How well do first-principles methods describe B2 YIr?

Lattice constant a: calculated: vdW-DF3-opt2 3.405 Å; vdW-DF2 3.517 Å; RPBE 3.457 Å; DFT-PBEsol 3.384 Å; DFT-HSE06 3.409 Å; DFT-PBE 3.431 Å; rev-vdW-DF2 3.409 Å; revTPSS 3.396 Å; r²SCAN+D3 3.4 Å; HSEsol 3.38 Å; B3LYP 3.455 Å; DFT-r2SCAN 3.417 Å; DFT (LDA) 3.358 Å; BEEF-vdW 3.443 Å | experiment: 3.4 Å
Formation energy: calculated: r²SCAN0 -1.002 eV/atom; r²SCAN+rVV10, corrected for spin-orbit coupling -0.816 eV/atom; PET-OMATPES (a learned potential that was trained on r²SCAN), at its own relaxed structure and not DFT's -0.914 eV/atom; vdW-DF2 -1.04 eV/atom; DFT (LDA) -0.787 eV/atom; revTPSS -0.688 eV/atom; revPBE -0.778 eV/atom; DFT-PBE -0.786 eV/atom; DFT-PBEsol -0.777 eV/atom; B3LYP -1.122 eV/atom; MACE-MPA-0 (a learned potential that was trained on PBE), at its own relaxed structure and not DFT's -0.782 eV/atom; DFT-HSE06 -0.894 eV/atom; BEEF-vdW -0.839 eV/atom; DFT-r2SCAN -0.863 eV/atom | experiment: -132 kJ/mol, or -0.683 eV/atom (formation enthalpy, powder, direct synthesis calorimetry at 1473 K)
Volume: calculated: rVV10 20.68 Å³/atom; DFT-PBEsol 19.37 Å³/atom; r²SCAN+D3 19.66 Å³/atom; DFT-PBE 20.2 Å³/atom; revTPSS 19.58 Å³/atom; vdW-DF2 21.76 Å³/atom; SCAN 19.6 Å³/atom; PET-OMat (a learned potential that was trained on PBE), at its own relaxed structure and not DFT's 20.17 Å³/atom; DFT-r2SCAN 19.95 Å³/atom; DFT-HSE06 19.82 Å³/atom; RPBE 20.65 Å³/atom; r²SCAN+D4 19.75 Å³/atom; r²SCAN0 19.81 Å³/atom; DFT (LDA) 18.86 Å³/atom | experiment: 19.65 Å³/atom (diffraction)